Simulation summary

formula  symmetry  system  functional  remark  result  observed
cubic tetracobalt nitride  Pm3̄m, cubic  -  LDA  -  magnetic moment 1.2 μB/atom  -
ScSbTe₃  -  freestanding sheet  PBE  -  ionization potential 5.3 eV  -
orthorhombic ordered Hf₀.₂₅Ti₀.₇₅O₂  Pmmm, orthorhombic  +1.6% uniaxial strain along [010]  PBEsol  -  energy relative to the unstrained cell 3.101 meV/atom; uniaxial stress, positive in tension 6.028 GPa  -
orthorhombic Na₂MnCl₄  Pbam, orthorhombic  -  HSE06  -  magnetic moment 0.7 μB/atom  -
beta-tellurium trioxide  -  -  PBE  without LO-TO splitting  highest zone-center phonon 651 cm-1  -
trigonal LaLuAl₂O₆  P3̄m1, trigonal  -  AM05  doubtful: it includes the strain energy of another functional's geometry  formation energy -3.2 eV/atom  -
monoclinic LuScSi₂O₇  C2, monoclinic  -  PBE  -  hole mass (harmonic mean over directions) 2.748 m_e  -
tetragonal AlBN₂  P4̄m2, tetragonal  +1.2% shear strain between [100] and [001]  r2SCAN  -  energy relative to the unstrained cell 0.827 meV/atom; shear stress 2.725 GPa  -
orthorhombic nickel monosilicide  Pmmn, orthorhombic  -  LDA  without LO-TO splitting  highest zone-center phonon 430 cm-1  NiSi (Pnma): highest zone-centre phonon 398 cm⁻¹ (film, Raman scattering at room temperature)
tetragonal YOs₂Si₂  I4/mmm, tetragonal  -  PBE  -  density 10.34 g/cm³; mean distance to the nearest neighbour 2.560 Å; lattice constant a 4.172 Å; lattice constant c 9.698 Å; mean distance from the Y site to its 18 nearest neighbours 3.245 Å  a = 4.135 Å (diffraction)
monoclinic IrPdSi₂  P2₁/m, monoclinic  -  SevenNet-l3i5 (machine-learned potential)  -  bulk modulus 157 GPa  -
rhombohedral CdSiN₂  R3m, rhombohedral  -1% biaxial strain in the (0001) plane  PBEsol  -  energy relative to the unstrained cell 2.189 meV/atom; mean in-plane stress, positive in tension -2.810 GPa  -
rhombohedral SnCdSe₂  R3̄m, rhombohedral  on the lattice of SnZnSe2  PBEsol  -  density of states within about 0.2 eV of the Fermi level 0.171 states/eV per atom; mean Fermi velocity 5.741 10⁵ m/s  -
rhombohedral BiGaS₃  R3c, rhombohedral  -  PET-OMAD-S (machine-learned potential)  -  volume 22 Å³/atom  -
Sc2RuBiO6  R3  +1.5% biaxial strain in the (0001) plane, other dimensions held  PBE  -  density of states within about 0.2 eV of the Fermi level 0.513 states/eV per atom; spin polarisation near the Fermi level -99.24 %; largest spin moment on one atom 0.608 μB; energy relative to the unstrained cell 6.252 meV/atom; mean in-plane stress, positive in tension 5.276 GPa  -
trigonal InBP₂  P3m1, trigonal  -  PBE  -  formation energy 0.1 eV/atom  -
tetragonal RuCoSi₄  P4/mmm, tetragonal  at 16 GPa  PBEsol  -  density of states within about 0.2 eV of the Fermi level 0.366 states/eV per atom  -
hexagonal ordered W₀.₅Mo₀.₅SeTe  P6̄m2, hexagonal  -0.75% biaxial strain in the (0001) plane  PBE+D3(BJ)  -  lattice constant a 3.362 Å; lattice constant c 13.25 Å; density 8.871 g/cm³; mean distance to the nearest neighbour 2.626 Å; shortest distance from W to its first shell of neighbours 2.706 Å; longest distance from W to its first shell of neighbours 2.706 Å  -
Fe6SnAs  P-6m2  -2% biaxial strain in the (0001) plane  PBE  -  strain normal to the (0001) plane 1.554 %  -
tetragonal ordered HgSe₀.₅S₀.₅  P4̄m2, tetragonal  -1.2% biaxial strain in the (100) plane  SevenNet-l3i5 (machine-learned potential)  -  volume 29 Å³/atom  -
rhombohedral ordered Cs₀.₇₅Rb₀.₂₅Cl₀.₂₅I₀.₇₅  R3̄m, rhombohedral  +2% biaxial strain in the (10-10) plane  PBE  -  computed smallest direct gap 3.740 eV  -
hexagonal ordered Si₀.₅Sn₀.₅  P6₃/mmc, hexagonal  -  PBEsol  -  density of states at the Fermi level 0.512 states/eV per atom; mean Fermi velocity 9.744 10⁵ m/s  -
Nb  Im-3m  -  PBE  -  volume 18 Å³/atom  volume 18.07 Å³/atom (diffraction)
monoclinic ordered In₀.₆₂₅Al₀.₃₇₅N  C2/m, monoclinic  +1% biaxial strain in the (010) plane, other dimensions held  r2SCAN  -  computed band gap 1.5 eV  -
cubic Laves phase SrAl₂  -  -  PBEsol  -  density 3.410 g/cm³; mean distance to the nearest neighbour 3.066 Å; lattice constant a 8.201 Å; mean distance from the Sr site to its 16 nearest neighbours 3.438 Å  a = 8.325 Å; SrAl2 (orthorhombic, Imma): density 3.12 g/cm³
trigonal HfMoCN  P3m1, trigonal  -  PET-OMAD-S (machine-learned potential)  -  volume 11 Å³/atom  -
rhombohedral SnGe₂Sb₂Te₆  R3m, rhombohedral  -  r²SCAN+rVV10  -  formation energy -0.1 eV/atom  -
HoNi5As3  Cmcm  -  PBE  -  formation energy -0.5 eV/atom  -
hexagonal Ta₄Ru₂C₃N₃  P6̄2m, hexagonal  -  PBEsol  -  volume 10 Å³/atom  -
hexagonal Ge2Sb2Te5  P-3m1  -2% uniaxial strain along [11-20]  HSE06@PBE  -  computed smallest direct gap 0.375 eV  unstrained Ge2Sb2Te5 (hexagonal, P-3m1): optical gap 0.5 eV
hexagonal HfVNi₆  P6̄m2, hexagonal  -  PBE  -  density of states within about 0.2 eV of the Fermi level 0.696 states/eV per atom; spin polarisation near the Fermi level 36.89 %; largest spin moment on one atom 0.562 μB  -
cubic Mo₃Ni  Pm3̄m, cubic  -  PBEsol  -  density of states within about 0.2 eV of the Fermi level 0.809 states/eV per atom; mean Fermi velocity 5.234 10⁵ m/s; shear modulus (Hill average) 89.14 GPa; Young's modulus (Hill average) 240.3 GPa; elastic constant C11 319.0 GPa; elastic constant C12 236.0 GPa  -